Q: What does PBE0+D3(BJ)-ATM give for a two-dimensional crystal of ordered In0.5Ga0.5Te (180°-twisted bilayer, Te-on-Te stacking)?
A: The computed direct band gap is 2.522 eV.

Task: estimate the GLLB-SC result for ordered GaAs0.5P0.5 (P-4m2, tetragonal) (SL with (m, n) = (2, 2)).
Answer: computed VBM–CBM gap 1.9 eV
Experimentally, GaAs0.5P0.5 (alloy, F-43m) has a band gap of 2.0 eV (300 K).